[DFT-PBEsol] Cu1 I1 Lu1 N1 [P3m1]: mean atomic volume = 19.3 Å^3/atom
[DFT-PBE] As1 In5 P4 [I-4m2], +1.5% biaxial strain in the (001) plane: strain perpendicular to the (001) plane = -1.593 %
[DFT (r2SCAN)] Cl1 Mg2 P1 [P-6m2]: formation energy from the elements = -1.12 eV per atom
[rev-vdW-DF2] PbWS2Se2 [P2/m]: a-axis length = 5.661 Å, b-axis length = 3.384 Å, c = 7.277 Å, mass per unit volume = 7.370 g/cc, average nearest-neighbour interatomic distance = 2.525 Å, angle between the a and c axes of the conventional cell = 97.72 °
[DFT (LDA)] La1 Mg7 [P4/mmm], +1% biaxial strain in the (001) plane: DOS at E_F = 0.553 states/eV per atom
[DFT-PBEsol] Ag2 B1 K1 N2 [I4/mmm]: mean atomic volume = 14.6 Å^3/atom
[DFT-PBEsol] Fe1 Mg3 S8 [R-3], -1.5% biaxial strain in the (11-20) plane: calculated electronic band gap = 0.18 eV
[DFT-PBEsol] cubic CsPbBr3, +1.5% uniaxial strain along [110] (remark: doubtful: the result may have an error that comes from the set-up or the analysis): effective mass of electrons = 0.20 m₀
[DFT (LDA)] Al1 Ti1 [P-6m2], -3% biaxial strain in the (0001) plane, other dimensions held: density of states N(E) averaged over approximately E_F ± 0.2 eV = 1.043 states/eV per atom, avg. Fermi velocity v_F = 3.329 10⁵ m/s, strain energy = 23.54 meV atom⁻¹, mean in-plane stress σ_∥ (positive = tensile) = -9.093 GPa
[vdW-DF2] Au5 Sr1 [P6/mmm] (remark: doubtful): density of states N(E) averaged over approximately E_F ± 0.2 eV = 0.365 states/eV per atom
[SevenNet-l3i5 (machine-learned potential)] Cu2InGaS4 [I-4]: mean atomic volume = 20.4 Å^3/atom
[r2SCAN+rVV10] ZrTiCo2As2 [P-4m2]: mean atomic volume = 15.2 Å^3/atom
[DFT (r2SCAN)] Ge1 O4 Si1 [F-43m]: effective mass of electrons = 0.50 m₀
[DFT-PBE] C54 TiSi2 [Fddd]: density of states N(E) averaged over approximately E_F ± 0.2 eV = 0.362 states/eV per atom
[DFT (LDA)] Mo1 S3 Se1 W1 [P3m1], +0.8% biaxial strain in the (0001) plane: mean atomic volume = 17.8 Å^3/atom
[DFT (r2SCAN)] Ga1 In1 N2 [P3m1], -4.5% uniaxial strain along [1-100]: calculated electronic band gap = 0.51 eV [observed: In0.5Ga0.5N (alloy, wurtzite, P63mc): band gap = 1.75 eV (film, 295 K, optical absorption)]
[RPBE] Cu3 Se2 Te1 [P3m1]: density of states N(E) averaged over approximately E_F ± 0.4 eV = 0.352 states/eV per atom
[PET-OMat-S (machine-learned potential)] Al1 Fe1 La2 O6 [P4/mmm]: G_Hill = 108.9 GPa, Young's modulus (Voigt–Reuss–Hill average) = 254.3 GPa, elastic stiffness constant C11 = 253.7 GPa, elastic stiffness constant C12 = 65.04 GPa, elastic stiffness constant C13 = 60.50 GPa, elastic stiffness constant C33 = 270.3 GPa
[DFT (LDA)] Mn1 Sn2 [I4/mcm]: density of states N(E) averaged over approximately E_F ± 0.2 eV = 0.583 states/eV per atom, spin polarisation in the vicinity of the Fermi level = -31.31 %, maximum local spin moment = 2.036 μ_B [observed: ordered moment = 2.33 μB (tetragonal, for Mn, 4.2 K)]
[PET-OMat-S (machine-learned potential)] Mo2Ni [Fm-3m]: lowest q = 0 optical phonon frequency ν_opt (minus sign if imaginary) = 162.9 1/cm
[DFT (LDA)] B1 TaC (remark: without LO-TO splitting): top zone-centre optical mode = 568 1/cm
[PET-OMat-S (machine-learned potential)] Ag1 Li1 Mg1 Te2 [C2/m] (remark: without LO-TO splitting): top zone-centre optical mode = 281 1/cm
[DFT (LDA)] BaSrZr2O6 [Fm-3m], +3.38% shear strain between [110] and [001]: calculated minimum direct band gap = 3.016 eV
[hybrid DFT (HSE06)] In6As2PSb3 [P31m]: calculated electronic band gap = 0.00 eV
[revPBE] O2 W1 [P2_1/c]: density of states N(E) averaged over approximately E_F ± 0.4 eV = 0.230 states/eV per atom
[DFT-PBEsol] Hf1 Mo1 N2 [P-6m2], at 9 GPa: lowest q = 0 optical phonon frequency ν_opt (minus sign if imaginary) = 164.7 1/cm
[GFN1-xTB (tight binding)] Ge11 Si1 [P3m1], -1.5% uniaxial strain along [11-20]: calculated electronic band gap = 0.00 eV
[PET-OMAD-S+D3(BJ) (machine-learned potential)] Al4 S2 Se1 Te1 [P3m1], P3m1 order with 12% unlike pairs: mean atomic volume = 23.1 Å^3/atom
[PBE+U] F1 Fe1 Na2 O2 [P-3m1]: maximum local spin moment = 4.280 μ_B
[RPBE] Ag1 Al1 Co1 [I4mm], +0.8% uniaxial strain along [001]: avg. Fermi velocity v_F = 4.337 10⁵ m/s
[PBE+U] MgCoNbO4 [P4122]: a-axis length = 6.130 Å, c = 8.669 Å
[hybrid DFT (HSE06)] Y2ZrO5 [C2/c]: calculated minimum direct band gap = 6.086 eV